First-principles data

RPBE run on AuIn₄(0 0 1) slab (space group Ccce, #68), d_slab = 12.8 Å finished: work function = 3.8 eV
MACE-MPA-0 (machine-learned potential) run on MgZn₂S₃(0 1 0) slab (space group Cc, #9), d_slab = 5.7 Å finished: E_surf = 0.5 J/m²
DFT-LDA run on β-Si₃N₄, Se(N) (site 1 of 2), 1-in-16 replacement (remark: doubtful: the moment doesn't fit the electron count, so bands are partly filled on this k-mesh) finished: theoretical max. energy gap near E_F = 1.663 eV, theoretical gap between the highest occupied and lowest unoccupied levels = 0.000 eV [experiment: undoped Si3N4 (amorphous): band gap = 5.0 eV (298 K)]
HSE06@PBE run on Al₃PSb₂(1 0 0) slab (space group Imm2, #44), d_slab = 6.3 Å finished: theoretical minimum direct band gap = 0.853 eV
GGA-PBE run on wurtzite CdS (space group P63mc), Mg substituting for Cd, 1 in 18 (remark: doubtful: it includes the strain energy of another functional's geometry) finished: ΔE_sub = -1.6 eV
GGA-PBE run on Hf₄TeSe₆S (space group P3m1, #156) (remark: doubtful: it includes the strain energy of another functional's geometry) finished: ΔH_f = -1.3 eV atom⁻¹
GGA-PBEsol run on In₄NP₂As(112̄0) slab (space group R3m, #160), d_slab = 6.1 Å finished: ionization potential (IP) = 5.1 eV
GGA-PBEsol run on cubic ZrC finished: compression modulus = 237 GPa [experiment: bulk modulus = 209 GPa (ultrasonic)]
GGA-PBE run on double perovskite Sr₂CoReO₆(1 0 0) slab, d_slab = 11.2 Å (remark: not the ground state) finished: magnetic moment per atom = 0.2 μB/atom
revPBE+D3(BJ) run on rock-salt InN (space group Fm-3m), (110) surface, 9.8 Å film finished: density of electronic states g(E) within roughly 0.2 eV on either side of the Fermi level = 0.140 states/eV per atom
WC run on rock salt VC (space group Fm3̄m, #225) finished: density of electronic states g(E) within roughly 0.4 eV on either side of the Fermi level = 0.559 states/eV per atom
rev-vdW-DF2 run on GeSb₂S₂Te₂ (space group R3m, #160), two-dimensional crystal, 2L (remark: doubtful) finished: work function = 5.1 eV
GGA-PBEsol run on ScInO₃ (space group R3c, #161) finished: atomic volume = 12 Å^3/atom
PET-OMat-S+D3(BJ) (machine-learned potential) run on Li₂Sc₂Te₃Se (space group R3m, #160) finished: ω_max(Γ) of the simulation cell = 362.1 cm⁻¹
revPBE+D3(BJ) run on 2H-SnS2 (space group P-3m1) finished: m_e* = 0.32 m_0
PET-MAD-S 1.6 (machine-learned potential) run on TiSiC₂ (space group R3m, #160) finished: minimum optical phonon frequency ω_min at the Γ point (imaginary modes negative) = 196.1 cm⁻¹
GGA-PBE run on WVO₄(1 0 0) slab (space group Cmmm, #65), d_slab = 10.0 Å finished: E_surf = 1.0 J/m²
GGA-PBE run on Fe₂CuNi(1 1 0) slab (space group P4/mmm, #123), d_slab = 3.6 Å finished: work function = 4.5 eV
PBE+D3 run on wurtzite GaAs, neutral Vac(Ga), As-rich case, periodic cell with 36 atoms (remark: doubtful: it includes the strain energy of another functional's geometry) finished: formation energy = 2.3 eV
GGA-PBEsol run on PtGe4 (space group P4/nbm), (101) surface, 7.6 Å film finished: average nearest-neighbor distance = 2.516 Å, distance between the top and bottom atomic planes of the slab = 6.274 Å, shortest nearest-neighbor distance = 2.468 Å
GGA-PBE run on Mo₆CoNiB₆ (space group C2/m, #12) finished: density of electronic states g(E) within roughly 0.4 eV on either side of the Fermi level = 0.410 states/eV per atom
MACE-MPA-0 (machine-learned potential) run on Ba3GeO5 (space group I4/mcm) finished: ΔH_f = -2.6 eV atom⁻¹
BLYP run on NaLiNb₂O₆ (space group R3, #146), neutral Liᵢ, supercell size: 40 atoms (remark: doubtful) finished: total spin magnetic moment of the cell = 0.068 Bohr magnetons, highest spin magnetic moment among all atomic sites = 0.006 Bohr magnetons
revPBE+D3(BJ) run on Ga2CS (space group R3m), (11-20) surface, 10.5 Å film finished: ionization potential (IP) = 4.9 eV
PBE+D3(BJ) run on NbTaS₃Se (space group Pm, #6) (remark: doubtful) finished: density of electronic states g(E) within roughly 0.4 eV on either side of the Fermi level = 0.645 states/eV per atom
PET-MAD-S 1.6 (machine-learned potential) run on CaMg4Y (space group P-6m2) finished: ΔH_f = -0.1 eV atom⁻¹
r²SCAN+rVV10 run on PbPTe₃ (space group R3̄, #148), two-dimensional crystal, 2L finished: ionization potential (IP) = 5.3 eV
PBE0@PBE run on BiSbSTe2 (space group Pm), (010) surface, 14.7 Å film finished: theoretical minimum direct band gap = 1.584 eV
r²SCAN+rVV10 run on 3C-SiC (space group F4̄3m, #216), neutral Heᵢ, Si-rich case, periodic cell with 54 atoms (remark: doubtful: it includes the strain energy of another functional's geometry) finished: formation energy = 3.0 eV
GGA-PBE run on WS2, neutral W-on-S antisite in a sheet, 36-atom cell finished: thickness excluding van der Waals radii = 3.502 Å, mean radial shift ⟨Δr⟩ of the defect's first neighbours (negative if inward) = 0.019 Å, maximum host-atom displacement Δr_max = 0.098 Å
GGA-PBEsol run on TiSi₂ (space group C2/c, #15), As(Si) (12-fold site), 1-in-20 replacement finished: density of electronic states g(E) within roughly 0.4 eV on either side of the Fermi level = 0.318 states/eV per atom
MACE-MPA-0 (machine-learned potential) run on K2S (space group Fm-3m) finished: atomic volume = 35 Å^3/atom [experiment: volume = 33.65 Å³/atom (diffraction)]